With r²SCAN, we obtain for Ir2CoPt (R3m) an average volume per atom of 13.8 A^3/atom.

Calculations on SrIrCuO5 (C2/c) with PBEsol (remark: doubtful) yield an average volume per atom of 12.6 A^3/atom.

With SevenNet-0 (machine-learned potential), we obtain for Sr3Ta2O8 (R-3m) an average volume per atom of 16.3 A^3/atom.

With LDA, we obtain for Cu3Au2Sn (C2) an average volume per atom of 14.6 A^3/atom.

Measurements on CaZrSi2O7 (C2) find a volume of 12.38 Å³/atom (diffraction). Calculations on CaZrSi2O7 (C2) with rigid-ion Morse (force field) yield an average volume per atom of 12.6 A^3/atom.

In the lab, ScCu2Ga (Fm-3m) shows a volume of 14.59 Å³/atom (diffraction). Calculations on Heusler ScCu2Ga (Fm-3m) with r²SCAN yield an average volume per atom of 14.4 A^3/atom.

Calculations on Ta2W4GaB7 (C2) with r²SCAN yield an average volume per atom of 10.6 A^3/atom.

Measurements on AgMnO4 (P21/c) find a volume of 13.93 Å³/atom (diffraction). With HSE06, we obtain for AgMnO4 (P21/c) an average volume per atom of 15.1 A^3/atom.

Calculations on Ta5Ga3 (I4/mcm) with PET-OMat-S (machine-learned potential) yield an average volume per atom of 16.9 A^3/atom.

Calculations on ordered In0.5Ga0.5LuO3 (C2/m) with PBEsol yield an average volume per atom of 11.2 A^3/atom.

With SevenNet-0 (machine-learned potential), we obtain for Cr3CAs (Cmcm) (remark: not the ground state; doubtful: it relaxed to a cell whose proportions differ from the given one's by over 8%) an average volume per atom of 11.4 A^3/atom.

Calculations on ordered Cd0.5Zn0.5SiAs2 (I-4) with LDA+U yield an average volume per atom of 22.0 A^3/atom.

Calculations on K2CuIrH6 (P-3m1) with HSE06 yield an average volume per atom of 14.2 A^3/atom.

With MACE-MPA-0 (machine-learned potential), we obtain for Sc2SiGe (Pm) an average volume per atom of 18.6 A^3/atom.

Calculations on YbRu2Si2 (I4/mmm) with r²SCAN yield an average volume per atom of 16.5 A^3/atom.

With rev-vdW-DF2, we obtain for InAl3Ga2Se5S (Cm) an average volume per atom of 25.2 A^3/atom.